At the HSE06 level, Ga2InB2P5 (Cm) shows a volume of 17.3 Å³ per atom. According to SevenNet-0 (machine-learned potential), matlockite-type GdOCl (remark: without LO-TO splitting) has a top optical phonon of 563 cm⁻¹. At the r2SCAN level, AlGa2InSb4 (Amm2, orthorhombic) (-1% (100) biaxial strain) shows a volume of 30.1 Å³ per atom. At the PBEsol level, Sc4NSe3 (Cmmm, orthorhombic) (remark: without LO-TO splitting) shows a top optical phonon of 417 cm⁻¹. At the PBEsol level, Pt2La4SiGe5 (Fmm2, orthorhombic) shows an energy of formation of -0.96 eV per atom. According to PBEsol, HgCd2Mg3Te6 (P3m1, trigonal) (remark: doubtful: two programs disagree under PBEsol) has a mean electronic relative permittivity of 8.422, a lattice thermal conductivity across the c axis at 300 K of 2.807 W/(m K) and a long-wavelength refractive index (mean over directions) of 2.902. At the PET-OMat-S (machine-learned potential) level, Zn2Ni2CoFe3N2 (Fmmm, orthorhombic) shows an energy of formation of -0.15 eV per atom. According to r2SCAN, Pb4Ge3Sn (P3m1) has a volume of 33.5 Å³ per atom. At the PET-MAD-S 1.6 (machine-learned potential) level, ZnAu4In3 (P4/mmm, tetragonal) (remark: without LO-TO splitting) shows a top optical phonon of 136 cm⁻¹. According to SevenNet-0+D3(BJ) (machine-learned potential), Zn2SnGeO6 (R3) has a lowest optical phonon at the zone centre (negative if imaginary) of 111.5 cm⁻¹. At the r2SCAN level, CuRh (I41/amd, tetragonal) shows a density of 10.85 g/cm³, a mean distance to the nearest neighbour of 2.619 Å, a lattice constant a of 3.703 Å, a lattice constant c of 7.427 Å and a mean distance from the Rh site to its 12 nearest neighbours of 2.621 Å. At the r2SCAN+D4 level, AgBSSe (I212121, orthorhombic) shows a highest zone-centre vibration of the computed cell of 664.0 cm⁻¹. According to r2SCAN, LaRa2PO6 (Fm-3m, cubic) has a lowest optical phonon at the zone centre (negative if imaginary) of 99.20 cm⁻¹, a mean electronic relative permittivity of 4.301, a long-wavelength refractive index (mean over directions) of 2.074 and a birefringence (extraordinary less ordinary index) of 0.000. According to PET-MAD-S 1.6 (machine-learned potential), Sn2Mg2P3As (C2, monoclinic) (remark: without LO-TO splitting) has a top optical phonon of 348 cm⁻¹. At the PBEsol level, Hg4SSeTe2 (I-42m) (+2.4% uniaxial strain along [110]) (remark: without LO-TO splitting) shows a top optical phonon of 229 cm⁻¹. According to LDA, ZrSnPt3Se10 (P3m1) has a volume of 21.2 Å³ per atom. According to vdW-DF-C09, RhY2 (Fm-3m, cubic) has a volume of 25.2 Å³ per atom. According to r2SCAN, Hg2ZnSSe2 (Cmc21, orthorhombic) has a calculated smallest direct gap of 0.252 eV. According to SevenNet-l3i5 (machine-learned potential), Al2PtNb (P4/mmm, tetragonal) (uniaxial strain ∥ [001]: +0.75%) has an energy relative to the unstrained cell of 0.144 meV/atom and a uniaxial stress, positive in tension of 0.397 GPa. At the SevenNet-l3i5 (machine-learned potential) level, Au2VNb3 (P1, triclinic) (remark: doubtful: it relaxed to a cell whose proportions differ from the given one's by over 8%) shows a volume of 17.3 Å³ per atom. Experiment gives AlPt3 (P4/mbm) a formation enthalpy of -0.7255 eV/atom (quoted from the de Boer 1988 and Pretorius 1991 compilations). According to r2SCAN, AlPt3 (Pm-3m) has an energy of formation of -0.72 eV per atom. At the LDA level, AlGaInSb3 (Cc, monoclinic) shows a hole mass (harmonic mean over directions) of 0.073 m_e. According to PET-OMat-S (machine-learned potential), WNb3O8 (R3m, rhombohedral) (remark: doubtful: it includes the strain energy of another functional's geometry) has an energy of mixing from NbO2 and WO2 in the R3m structure of -29.38 meV/atom. According to sX-LDA, Be3Hg2ZnS6 (P3m1) (-3.6% biaxial strain in the (0001) plane) has a volume of 17.4 Å³ per atom. At the SOGGA level, Al5AsSb4 (Cm, monoclinic) shows a calculated smallest direct gap of 1.190 eV. At the PBEsol level, Mo3Ru (Immm) (remark: without LO-TO splitting) shows a top optical phonon of 244 cm⁻¹. At the PET-OMat-S (machine-learned potential) level, wurtzite BN (under +0.75% shear between [11-20] and [1-100]) shows an energy relative to the unstrained cell of 0.379 meV/atom and a shear stress of 2.782 GPa. According to r2SCAN, AuInSn (Pmn21) has an energy of formation of -0.14 eV per atom. At the HSE06 level, Zr3SSeTe4 (P3m1, trigonal) (+2% biaxial strain parallel to (0001), zero out-of-plane strain) shows a density of states within about 0.2 eV of the Fermi level of 0.071 states/eV per atom. At the PET-OMat-S (machine-learned potential) level, SnSiGe2 (Pmm2, orthorhombic) (uniaxial strain ∥ [100]: -1.6%) shows a volume of 25.6 Å³ per atom. According to AM05, Ti4C2SbP (P-6m2) has a density of states within about 0.2 eV of the Fermi level of 0.496 states/eV per atom. According to PBEsol, SrAgSCl (P4/nmm) has a bulk modulus of 48 GPa.